Simulation summary

| compound | symmetry | theory | formation energy [eV per atom] | experiment |
|---|---|---|---|---|
| LiCaN | P4/nmm | r²SCAN | -0.7 | LiCaN (Pnma): formation enthalpy -217 kJ/mol (powder, high-temperature oxide melt drop solution calorimetry) |
| 2H-Se2W | - | optB86b-vdW | -0.6 | formation enthalpy -0.6402 eV/atom (298 K) |
| BKN2Na2 | I4/mmm, tetragonal | rev-vdW-DF2 | -0.6 | - |
| AuPb2Pd | P-3m1, trigonal | r²SCAN | -0.2 | - |
| FeOs3 | P63/mmc, hexagonal | r²SCAN | 0.1 | - |
| Br2HfNiS2 | R-3m, rhombohedral | r²SCAN+rVV10 | -1.2 | - |
| AsO4Sb | P21/m, monoclinic | HSE06+D3 | -1.3 | - |
| Ni4PdInP | P4/mmm | r²SCAN | -0.4 | - |
| Lu2PbRh2 | Cmmm, orthorhombic | GGA-PBEsol | -0.7 | - |
| LiMg2Pt | Fm-3m, cubic | GGA-PBEsol | -0.6 | - |
| BeK2Na2P2 | R-3m, rhombohedral | r²SCAN+rVV10 | -0.5 | - |
| Li2MgPb | F-43m, cubic | GGA-PBEsol | -0.3 | - |
| YBC | Cmcm | GGA-PBEsol | -0.5 | - |
| Si4O7S | R3m | r²SCAN+rVV10 | -2.7 | - |
| CaH5NiY | Ama2, orthorhombic | r²SCAN | -0.6 | - |
| ScZn12 | I4/mmm | r²SCAN+rVV10 | -0.2 | - |
| Zr2PS2 | P-3m1 | rev-vdW-DF2 | -1.5 | - |
| Be2F6KLi | I-42d, tetragonal | r²SCAN+rVV10 | -3.4 | - |
| Br6PtTe2 | P-1, triclinic | rev-vdW-DF2 | -0.3 | - |
| Li4TcRhSi2 | P-4m2 | r²SCAN | -0.5 | - |
| Be3Pt2 | I4/mmm, tetragonal | r²SCAN+rVV10 | -0.6 | - |
| BiHf3 | I4/mmm, tetragonal | r²SCAN | 0.0 | - |
| Cl3PbTl | R3c, rhombohedral | r²SCAN+rVV10 | -1.3 | - |
| BaNb2O6Sr | Fm-3m, cubic | r²SCAN | -3.1 | - |
| Ge2Ta | Fddd, orthorhombic | r²SCAN+rVV10 | 0.0 | - |
| Li9Zn2P2F7 | Pm | r²SCAN | -2.4 | - |
| CNS2Sc | P21/m, monoclinic | r²SCAN+rVV10 | -0.9 | - |
| Rh3Y2Zn14 | R-3m, rhombohedral | r²SCAN | -0.4 | - |
| Ge6La3N11 | P4bm, tetragonal | r²SCAN | -0.7 | - |
| Pt2Al2Si | P-3m1 | rev-vdW-DF2 | -0.8 | - |
| Mo2CoB2 | P4/mbm | r²SCAN | -0.4 | - |
| SbSn | P-3m1, trigonal | vdW-DF-cx | 0.1 | - |